orthorhombic NiGe in Pnma, (100) surface, 5.4 Å film
functional: revPBE
remark: doubtful: it includes the strain energy of another functional's geometry
E_surf: 1.39 J/m^2

macedonite (PbTiO3), at a (001) biaxial strain of +2%
functional: DFT-HSE06
calculated largest eigenvalue gap in the neighborhood of the Fermi level: 2.884 eV
calculated HOMO-LUMO energy gap ΔEHL: 2.884 eV

Pb2Si3CGe4 in Cm, No. 8
functional: RPBE
calculated E_gap: 0.00 eV

ordered Ge0.375Si0.625 in P3m1, No. 156, Sb-for-Si substitution (Sb_Si) (site 1 of 5), (0001)-oriented, in-plane biaxial strain of -3%, 1 of 20 sites doped
functional: DFT-PBE
calculated HOMO-LUMO energy gap ΔEHL: 0.000 eV

Bi2SSeTe in R3m, No. 160, two-dimensional structure, number of layers: 1
functional: HSE06@PBE
remark: doubtful
E_vac − E_CBM: 4.75 eV

ordered VSSe0.5Te0.5 in P3m1, No. 156
functional: SCAN
average DOS within approximately ±0.4 eV of the Fermi level: 0.376 states/eV per atom
degree of spin polarisation around EF: -46.76 %
largest single-site spin moment (m_max): 1.136 μB

TiSn2S6 in C2/m, No. 12, Al-for-Sn substitution (Al_Sn), sublattice concentration 1/6
functional: DFT (LDA)
substitution energy E_sub: -1.41 eV

CsRbPb2Sn2O7 in P3, No. 143
functional: MACE-MPA-0 (machine-learned potential)
volume: 23.6 Å³/atom

chalcopyrite CuInS2
functional: DFT-PBE
volume: 21.9 Å³/atom
experiment: volume 21.22 Å³/atom (diffraction)

SiSSe in P3m1, No. 156, two-dimensional structure, number of layers: 1
functional: CHGNet 0.3.0+D3(BJ) (machine-learned potential)
cleavage energy: 0.40 J/m^2

Ga2AlP2As in Imm2, No. 44
functional: DFT-PBEsol
directionally averaged hole effective mass (harmonic mean): 0.213 m₀
modulus of rigidity (Hill average): 47.47 GPa
E_VRH: 119.0 GPa
Hill-averaged Poisson ratio: 0.253
Vickers hardness (empirical model): 7.168 GPa

NbSiC2 in R3m, No. 160, (11-20) slab, thickness t = 9.6 Å
functional: DFT-PBE
E_vac − EF: 3.94 eV

TiCoNiSi6 in P3m1, No. 156
functional: MACE-MPA-0 (machine-learned potential)
heat of formation: -0.38 eV/atom

ordered Ga0.5Al1.5BAs3 in Cm, No. 8, neutral Ga self-interstitial (Ga_i), 36-atom supercell, referenced to the pure elements
functional: PBE+D4
remark: doubtful: it includes the strain energy of another functional's geometry
ΔEf: 1.72 eV

ZrN in P63/mmc, (10-10) surface, 13.8 Å film
functional: rev-vdW-DF2
average DOS within approximately ±0.2 eV of the Fermi level: 0.374 states/eV per atom

TaRuN in P4/nmm, No. 129, (100) slab, thickness t = 4.5 Å
functional: DFT-PBE
average DOS within approximately ±0.2 eV of the Fermi level: 0.870 states/eV per atom

MnFe5 in C2/m, No. 12, (100) slab, thickness t = 3.4 Å
functional: DFT-PBEsol
E_vac − EF: 4.46 eV

CoPdNi in P3m1, No. 156
functional: RPBE
net magnetic moment μ: 0.94 μ_B/atom

ullmannite (NiSbS), Se-for-S substitution (Se_S), sublattice concentration 1/8
functional: DFT-r2SCAN
average DOS within approximately ±0.4 eV of the Fermi level: 0.410 states/eV per atom

zinc-blende CdSe in F-43m
functional: DFT-PBE
highest phonon frequency at q = 0 for the cell used in the calculation: 168.7 1/cm

CoO, (001)-cut slab, ~12 Å thick, outermost Co replaced by Mn
functional: DFT-PBEsol
average DOS within approximately ±0.2 eV of the Fermi level: 1.110 states/eV per atom
largest single-site spin moment (m_max): 3.709 μB

Cs2TiBrCl5 in I4mm, No. 107
functional: optB88-vdW
calculated E_gap: 1.75 eV

Ti6CN5 in P-1, No. 2
functional: DFT (LDA)
average DOS within approximately ±0.4 eV of the Fermi level: 0.389 states/eV per atom

Hf, (11-20) film, about 10 Å thick, with Nb for the outermost Hf
functional: DFT-PBE
average DOS within approximately ±0.2 eV of the Fermi level: 1.770 states/eV per atom